Simulation summary

Sr2ZnF6 (space group I4/mmm) was studied in a Pourbaix diagram (r2SCAN, with tabulated energies of ions and oxides), where its worst-case fractional loss of atoms other than oxygen and hydrogen by dissolution or gas release in the window pH 5 to 9, 0.6 to 1 V equals 100 %, its volume ratio of oxygen-containing solid products to the parent phase at its least stable point within pH 5 to 9 and 0.6 to 1 V equals 0.2, its maximum Pourbaix decomposition energy over pH 5 to 9 and 0.6 to 1 V equals 0.31 eV per atom and its log10 of maximum solubility in mol/kg over pH 5 to 9 and 0.6 to 1 V equals 0.00. Pb3Sb4O13 (space group R3m) was studied in a Pourbaix diagram (r2SCAN, with tabulated energies of ions and oxides), where its worst-case fractional loss of atoms other than oxygen and hydrogen by dissolution or gas release in the window pH 5 to 9, 0.6 to 1 V equals 14 %, its volume ratio of oxygen-containing solid products to the parent phase at its least stable point within pH 5 to 9 and 0.6 to 1 V equals 0.9, its maximum Pourbaix decomposition energy over pH 5 to 9 and 0.6 to 1 V equals 0.03 eV per atom and its log10 of maximum solubility in mol/kg over pH 5 to 9 and 0.6 to 1 V equals 0.00. Within a Pourbaix diagram (r2SCAN, with tabulated energies of ions and oxides), cubic SrF2 is found to have a worst-case fractional loss of atoms other than oxygen and hydrogen by dissolution or gas release in the window pH 5 to 9, 0.6 to 1 V of 100 %, a volume ratio of oxygen-containing solid products to the parent phase at its least stable point within pH 5 to 9 and 0.6 to 1 V of 0.0, a maximum Pourbaix decomposition energy over pH 5 to 9 and 0.6 to 1 V of 0.18 eV per atom and a log10 of maximum solubility in mol/kg over pH 5 to 9 and 0.6 to 1 V of -2.9. rhombohedral double perovskite Pb2ScTaO6 was studied in a Pourbaix diagram (r2SCAN+rVV10, with tabulated energies of ions and oxides), where its worst-case fractional loss of atoms other than oxygen and hydrogen by dissolution or gas release in the window pH 5 to 9, 0.6 to 1 V equals 50 %, its volume ratio of oxygen-containing solid products to the parent phase at its least stable point within pH 5 to 9 and 0.6 to 1 V equals 0.5, its maximum Pourbaix decomposition energy over pH 5 to 9 and 0.6 to 1 V equals 0.08 eV per atom and its log10 of maximum solubility in mol/kg over pH 5 to 9 and 0.6 to 1 V equals 0.00. Within a Pourbaix diagram (r2SCAN+rVV10, with tabulated energies of ions and oxides), tetragonal PbTiO3 is found to have a worst-case fractional loss of atoms other than oxygen and hydrogen by dissolution or gas release in the window pH 5 to 9, 0.6 to 1 V of 50 %, a volume ratio of oxygen-containing solid products to the parent phase at its least stable point within pH 5 to 9 and 0.6 to 1 V of 0.5, a maximum Pourbaix decomposition energy over pH 5 to 9 and 0.6 to 1 V of 0.03 eV per atom and a log10 of maximum solubility in mol/kg over pH 5 to 9 and 0.6 to 1 V of -2.5. Within a Pourbaix diagram (r2SCAN, with tabulated energies of ions and oxides), wulfenite (PbMoO4) (space group I41/a) is found to have a worst-case fractional loss of atoms other than oxygen and hydrogen by dissolution or gas release in the window pH 5 to 9, 0.6 to 1 V of 0.0 %, a volume ratio of oxygen-containing solid products to the parent phase at its least stable point within pH 5 to 9 and 0.6 to 1 V of 0.0, a maximum Pourbaix decomposition energy over pH 5 to 9 and 0.6 to 1 V of 0.00 eV per atom and a log10 of maximum solubility in mol/kg over pH 5 to 9 and 0.6 to 1 V of -7.8.